- Sr2LuAsO6 [Fm-3m]: r²SCAN average volume per atom 12.6 A^3/atom
- trigonal CdCo₂O₃ [P3m1]: r²SCAN (remark: not the ground state) average volume per atom 13.1 A^3/atom
- chalcopyrite CuTlTe₂: SOGGA average volume per atom 30.2 A^3/atom
- rhombohedral Na₂LiWO₃F₃ [R3]: r²SCAN average volume per atom 12.3 A^3/atom
- trigonal In₂AlNAs₂ [P3m1]: r²SCAN average volume per atom 21.8 A^3/atom
- trigonal Pb₂CdI₆ [P3̄1m], -2.25% biaxial strain parallel to (0001): r2SCAN+D3(BJ) average volume per atom 40.0 A^3/atom
- MnCo2AgN [P4/mmm]: r²SCAN average volume per atom 11.7 A^3/atom
- tetragonal scheelite BiVO4 [I41/a], -1% biaxial strain in the (001) plane: SG4 average volume per atom 12.5 A^3/atom; vs expt.: unstrained BiVO4 (Pbcn): volume = 13.46 Å³/atom (diffraction)
- cubic perovskite BaMoO3 [Pm-3m], +1.2% biaxial strain in the (001) plane: GGA-PBEsol average volume per atom 13.1 A^3/atom
- tetragonal lithium peroxide [P4₂/mnm], at 6 GPa: LDA average volume per atom 8.2 A^3/atom; vs expt.: LiO (P63/mmc) at ambient pressure: volume = 8.37 Å³/atom (diffraction)
- orthorhombic Ga₂Al₂N₃Sb [Cmm2]: r²SCAN average volume per atom 14.5 A^3/atom
- α-titanium: optB86b-vdW average volume per atom 16.9 A^3/atom; vs expt.: volume = 17.66 Å³/atom (diffraction)